[DFT-r2SCAN] LiAl3 (P63/mmc): volume = 16.0 Å³ per atom
[DFT-r2SCAN] UPd5Al2 (I4/mmm): volume = 16.1 Å³ per atom
[r²SCAN+D4] AsI2F3 (I-4): volume = 24.8 Å³ per atom
[r²SCAN+U] Li2FeSiO4 (P21): volume = 10.4 Å³ per atom [expt.: Li2FeSiO4 (Pmn21): volume 10.44 Å³/atom (diffraction)]